Simulation summary

rhombohedral Zr₅Al₂C₂N (space group R3̄m) by PET-OMat-S (machine-learned potential) => bulk modulus 134 GPa
trigonal Cs₂RuF₆ (space group P3̄m1) by CHGNet 0.3.0 (machine-learned potential) => bulk modulus 17 GPa
tetragonal LiZrNiIn (space group P4/nmm) by DFT (PBEsol) => bulk modulus 83 GPa
tetragonal U₃Si (triuranium silicide) (space group I4/mmm) by DFT (PBEsol) => bulk modulus 162 GPa [measured: U3Si (I4/mcm): bulk modulus = 101.8 GPa]
cubic Ti (titanium) (space group Fm3̄m) by DFT (PBEsol) => bulk modulus 114 GPa [measured: Ti (P63/mmc): bulk modulus = 107.7 GPa (293 K)]
tetragonal Sr₂ScTaO₆ (space group P4/mmm) by DFT (PBEsol) => bulk modulus 166 GPa
CoRuAs2 (space group P21/m) by PET-OMat-S (machine-learned potential) => bulk modulus 159 GPa
hexagonal HfSiC₂ (space group P6₃mc) by PET-OMat-S (machine-learned potential) => bulk modulus 160 GPa
In8Sb2AsP3 (space group Pm) by DFT (r2SCAN) => bulk modulus 58 GPa
rhombohedral SeO₃ (selenium(VI) oxide) (space group R3̄c) by DFT (r2SCAN) => bulk modulus 144 GPa
cubic NbPt₃ (space group Pm3̄m) by DFT (PBEsol) => bulk modulus 281 GPa
CuTlTe2 (space group I-42d) by SevenNet-0 (machine-learned potential) => bulk modulus 47 GPa